Simulation summary

Within PET-OMAD-S (machine-learned potential), ordered Ga0.5Al0.5P (Pmm2) is found to have a θ_D^el of 444.9 K. Within GGA-PBEsol, YbCs2Cl4 (I4/mmm) (P = 3 GPa) is found to have a min. optical phonon freq. at Γ (imag. as negative) of 45.62 cm^-1. ordered Zr0.5Ti0.5B2 (P6/mmm) (2/2 superlattice) was studied in r²SCAN, where its electronic density of states near the Fermi level (within about 0.4 eV) equals 0.112 states/eV per atom. Within PET-MAD-S 1.6+D3(BJ) (machine-learned potential), Bi3Al3CdZn2Te3 (Cm) is found to have an E_form of -0.26 eV/atom. Within DFT-LDA, HgAg2SiSe2Te2 (Fmm2) is found to have an E_form of -0.11 eV/atom. Within HSE, CaSnAs2O8 (C2/m) is found to have a mean distance d_avg of the 4 nearest atoms from the As site of 1.684 angstrom. Au3Ta (I4/mmm) was studied in N12, where its V/N equals 17.1 Å³ per atom. Within r²SCAN, RhPtNi2Cu4 (Fmm2) is found to have a V/N of 12.2 Å³ per atom. Ti2Si (P4/nmm) was studied in HSE, where its calculated energy band gap equals 0.00 eV. CaAu2Si2 (I4/mmm) was studied in optPBE-vdW, where its electronic density of states near the Fermi level (within about 0.2 eV) equals 0.292 states/eV per atom. Within r²SCAN, Sr2Fe2OSe2F2 (I4/mmm) (at 12 GPa) (remark: doubtful: two programs disagree under PBEsol) is found to have an electronic density of states near the Fermi level (within about 0.2 eV) of 0.238 states/eV per atom and a spin polarisation near the Fermi level of -86.30 %. HgCd3S2Te2 (P3m1) was studied in DFT-LDA, where its G_H equals 14.76 GPa, its aggregate Young's modulus Y (VRH) equals 40.44 GPa, its elastic tensor component C11 equals 72.61 GPa, its elastic tensor component C12 equals 43.56 GPa, its elastic tensor component C13 equals 37.13 GPa and its elastic tensor component C33 equals 87.11 GPa. CdSr2Sb2 (Cmc2_1) (+1% uniaxial strain parallel to [001]) was studied in r²SCAN (remark: without LO-TO splitting), where its highest optical phonon frequency at Γ equals 151 cm^-1. Al3NPAs (P3m1) was studied in PET-OMAD-S (machine-learned potential), where its elastic tensor component C44 equals 36.92 GPa, its Poisson's ratio from the Hill-averaged bulk and shear moduli equals 0.321, its empirically estimated Vickers hardness equals 5.604 GPa, its longitudinal wave velocity of the polycrystalline aggregate equals 6.656 km s⁻¹, its transverse wave speed c_T in a polycrystalline solid equals 3.420 km s⁻¹ and its θ_D^el equals 439.1 K. Within HSE, InMgCa (P4/nmm) (P = 2 GPa) is found to have a min. optical phonon freq. at Γ (imag. as negative) of 76.13 cm^-1. Within r²SCAN, Cs4AuCuAs2 (C2/m) (-1.5% uniaxial strain along [100]) is found to have a lattice constant a of 7.678 angstrom, a b-axis length of 11.23 angstrom, a c of 6.644 angstrom, a crystallographic density D_x of 5.463 g/cm3, a mean nearest-neighbour (NN) spacing of 2.995 angstrom and a smallest first-neighbour distance of arsenic of 2.321 angstrom. PtAgAs (F-43m) was studied in SCAN, where its E_form equals -0.04 eV/atom. SbNO (Cc) was studied in GGA-PBEsol, where its min. optical phonon freq. at Γ (imag. as negative) equals 128.8 cm^-1. In2Si2O7 (C2/m) (+1% uniaxial strain parallel to [001]) was studied in r²SCAN, where its calculated lowest direct bandgap equals 3.624 eV. Within r2SCAN+D3(BJ), PoGa2Te4 (I4/m) is found to have a V/N of 32.1 Å³ per atom. PbSn2GeSe2Te2 (Pm) (+1.6% isotropic strain within the (001) plane) was studied in HSE, where its calculated energy band gap equals 0.76 eV. Rb2ZnMgF6 (Fm-3m) was studied in PET-MAD-S 1.6 (machine-learned potential), where its G_H equals 44.60 GPa, its aggregate Young's modulus Y (VRH) equals 112.0 GPa, its elastic tensor component C11 equals 128.9 GPa, its elastic tensor component C12 equals 49.94 GPa, its elastic tensor component C44 equals 48.39 GPa and its Poisson's ratio from the Hill-averaged bulk and shear moduli equals 0.255. LiCsSO4 (F-43m) was studied in r²SCAN, where its V/N equals 16.9 Å³ per atom. Measurements on LiCsSO4 (Pnma) find a volume of 16.19 Å³/atom (diffraction). Within MACE-MPA-0 (machine-learned potential), AlTiCeLaO6 (R3) (remark: doubtful: the cell is unstable against strain in DFT) is found to have a G_H of 57.63 GPa, an aggregate Young's modulus Y (VRH) of 156.1 GPa, a Poisson's ratio from the Hill-averaged bulk and shear moduli of 0.354, a longitudinal wave velocity of the polycrystalline aggregate of 6.307 km s⁻¹, a transverse wave speed c_T in a polycrystalline solid of 2.997 km s⁻¹ and a θ_D^el of 442.9 K.